DFT results

Experiment gives Hf1 O4 Si1 (I41/amd) a volume of 10.73 Å³/atom (diffraction). With SevenNet-l3i5 (machine-learned potential), we obtain for Hf1 O4 Si1 (I-4m2) a volume of 12 Å³/atom.

Calculations on C1 Ge3 Si1 Sn3 (R3m) with PET-OMat-S (machine-learned potential) yield a volume of 24 Å³/atom.

With EAM (force field), we obtain for Co3Al2Fe (P-3m1) a volume of 12 Å³/atom.

With optB88-vdW, we obtain for La1 O3 Y1 (C2/m) a volume of 15 Å³/atom.

Calculations on Zn4S3Se (Cm) with Stillinger-Weber (force field) yield a volume of 21 Å³/atom.

Calculations on Fe2CoNi (I4/mmm) with MEAM (force field) (remark: doubtful: it relaxed to a cell whose proportions differ from the given one's by over 8%) yield a volume of 12 Å³/atom.

With DFT (r2SCAN), we obtain for Hf1 O4 Sn1 (I41md) a volume of 12 Å³/atom.

Calculations on ordered Al0.75In0.25P (P-43m) with DFT (PBE) yield a volume of 22 Å³/atom.

Experimentally, RuSb2 (Pnnm) has a volume of 21.05 Å³/atom (diffraction). Calculations on marcasite-type RuSb2 (Pnnm) with DFT (PBEsol) yield a volume of 21 Å³/atom.

With PBE+D3(BJ), we obtain for Cs5 H2 K1 Te2 (I4/mmm) a volume of 39 Å³/atom.

Calculations on Ge2 Pb3 Si2 Sn1 (Fmm2) with PET-OMAD-S (machine-learned potential) (remark: doubtful: it relaxed to a cell whose proportions differ from the given one's by over 8%) yield a volume of 30 Å³/atom.

In experiments on RuSe2 (Pa-3), the volume is 17.41 Å³/atom (diffraction). Calculations on RuSe2 (Pa-3) with DFT (PBEsol) yield a volume of 17 Å³/atom.

In experiments on Ag2O (Pn-3m), the volume is 17.50 Å³/atom (diffraction). With SevenNet-l3i5+D3(BJ) (machine-learned potential), we obtain for cubic Ag2O a volume of 18 Å³/atom.

With DFT (PBE), we obtain for SnSiO4 (P2) a volume of 16 Å³/atom.

With DFT (LDA), we obtain for Cu3 O4 Zn1 (Pmmm) a volume of 9 Å³/atom.

With PBE+D3(BJ), we obtain for ordered Sb2S1.5Te1.5 (P1) a volume of 28 Å³/atom.

Calculations on S4 Sn1 Ti1 (Imma) with PET-MAD-S 1.6 (machine-learned potential) yield a volume of 22 Å³/atom.

Calculations on ordered Zn0.75Hg0.25Te (P-43m) with DFT (PBEsol) yield a volume of 29 Å³/atom.

Calculations on Al2 N1 P1 (P3m1) with DFT (r2SCAN) yield a volume of 15 Å³/atom.

With vdW-DF-C09, we obtain for Al3BP4 (P-43m) a volume of 18 Å³/atom.

With DFT (LDA), we obtain for Mo1 Nb1 S5 Se3 Sn2 (Cm) a volume of 22 Å³/atom.

Calculations on Al3 As6 Ga2 In1 (P1) with DFT (PBE) yield a volume of 24 Å³/atom.

Calculations on ordered Ga0.25Sc0.75N (Cmmm) with DFT (PBE) yield a volume of 11 Å³/atom.

Experiment gives Al1 Ru1 (Pm-3m) a volume of 13.39 Å³/atom (diffraction). With PET-OMAD-S (machine-learned potential), we obtain for Al1 Ru1 (R-3m) a volume of 13 Å³/atom.